{"compound": "trigonal magnesium orthosilicate (Mg2SiO4)", "space_group": "No. 164", "system": "ε_biax = -1.5% in the (10-10) plane", "method": "DFT-PBEsol", "volume [Å³/atom]": 10.3, "experiment": "unstrained Mg2SiO4 (Pnma): volume = 10.37 Å³/atom (295 K, diffraction)"}
{"compound": "trigonal NbO6Zr2", "space_group": "No. 164", "system": "ε_biax = -0.5% in the (11-20) plane", "method": "DFT-PBE", "volume [Å³/atom]": 10.9}
{"compound": "Sr2NbTiO6", "space_group": "P4/mmm", "system": "+1.5% biaxial strain in the (001) plane", "method": "DFT-PBEsol", "lattice constant a [Å]": 4.019, "lattice constant c [Å]": 7.861, "density [g/cm³]": 5.389, "mean distance to the nearest neighbour [Å]": 2.131, "shortest distance from O to its first shell of neighbours [Å]": 1.949, "longest distance from O to its first shell of neighbours [Å]": 2.009}
{"compound": "trigonal Al4BN6Y", "space_group": "No. 156", "system": "under 6 GPa", "method": "DFT (LDA)", "computed band gap [eV]": 2.64}
{"compound": "rhombohedral BiLi2NbO6", "space_group": "No. 146", "method": "DFT-PBE", "mean electron effective mass [m_e]": 0.65}
{"compound": "cubic molybdenum phosphide (MoP)", "space_group": "No. 225", "method": "DFT-PBE", "formation energy [eV/atom]": 0.00}
{"compound": "SSe3Ti2", "system": "nanosheet, biaxially strained in plane by +3%", "method": "GFN1-xTB (tight binding)", "energy relative to the unstrained cell [meV/atom]": 10.89, "mean in-plane stress, positive in tension [N/m]": 1.704}
{"compound": "AlB2-type titanium diboride", "method": "rev-vdW-DF2", "density of states within about 0.2 eV of the Fermi level [states/eV per atom]": 0.142, "shear modulus (Hill average) [GPa]": 259.3, "Young's modulus (Hill average) [GPa]": 581.1, "elastic constant C11 [GPa]": 652.9, "elastic constant C12 [GPa]": 66.83, "elastic constant C13 [GPa]": 105.6, "experiment": "shear modulus = 263 GPa (isotropic average), Young's modulus = 510 GPa (fibre, tensile), C11 = 690 GPa (hexagonal, single crystal, 298 K), C12 = 56.5 GPa (single crystal, 300 K, rectangular parallelepiped resonance), C13 = 93 GPa (single crystal, dynamic resonance)"}
{"compound": "trigonal InNPSc", "space_group": "No. 156", "method": "DFT (LDA)", "remark": "without LO-TO splitting", "highest zone-center phonon frequency [cm-1]": 482}
{"compound": "NdOCl", "space_group": "Cmme", "system": "on the lattice of NdOBr", "method": "DFT-PBEsol", "net magnetic moment [μB/atom]": 0.00}
{"compound": "hexagonal As2CCa3Ta", "space_group": "No. 187", "method": "DFT-PBEsol", "density [g/cm³]": 4.952, "mean distance to the nearest neighbour [Å]": 2.620, "lattice constant a [Å]": 3.655, "lattice constant c [Å]": 13.42, "mean distance from the Ta site to its 3 nearest neighbours [Å]": 2.110}
{"compound": "Co3O4", "space_group": "Fd-3m", "method": "hybrid DFT (HSE06)", "largest spin moment on one atom [μB]": 2.634, "experiment": "ordered moment = 3.4 μB (spinel, for Co, neutron diffraction)"}
{"compound": "monoclinic Al2AsGaSb2", "space_group": "No. 8", "method": "SevenNet-l3i5 (machine-learned potential)", "shear modulus (Hill average) [GPa]": 20.56, "Young's modulus (Hill average) [GPa]": 54.43}
{"compound": "rhombohedral InN2Sc", "space_group": "No. 166", "system": "ε_biax = -3.6% in the (0001) plane", "method": "PET-OMat-S (machine-learned potential)", "remark": "without LO-TO splitting", "highest zone-center phonon frequency [cm-1]": 597}
{"compound": "tetragonal NbO6Pb2Zr", "space_group": "No. 123", "method": "SevenNet-l3i5 (machine-learned potential)", "remark": "without LO-TO splitting", "highest zone-center phonon frequency [cm-1]": 693}
{"compound": "hexagonal lithium peroxide", "space_group": "No. 194", "system": "uniaxial strain ∥ [11-20]: +0.5%", "method": "PET-MAD-S 1.6 (machine-learned potential)", "energy relative to the unstrained cell [meV/atom]": 0.107, "uniaxial stress, positive in tension [GPa]": 0.868}